Calculated properties

compound  symmetry  case  functional  result  observed
CuInSSe  Pmm2  -2.25% uniaxial strain along [100]  GGA-PBEsol  E$_{strain}$ 2.461 meV atom⁻¹; axial stress under uniaxial loading (tensile positive) -1.481 GPa  -
K4ZnP2  R-3m  +3% shear strain between [0001] and [1-100]  GGA-PBE  E$_{strain}$ 0.507 meV atom⁻¹; σ$_{shear}$ 0.157 GPa  -
ordered PtNiGe$_{0.5}$Si$_{1.5}$  Pm, no. 6  -  GGA-PBEsol  DOS near E$_{F}$ (about ±0.2 eV) 0.263 states/eV per atom  -
FeVO$_{4}$ (iron orthovanadate)  Cmmm, no. 65  -  MACE-MPA-0 (machine-learned potential)  V/N 11 A^3/atom  FeVO4 (Cmcm): volume = 11.86 Å³/atom (diffraction)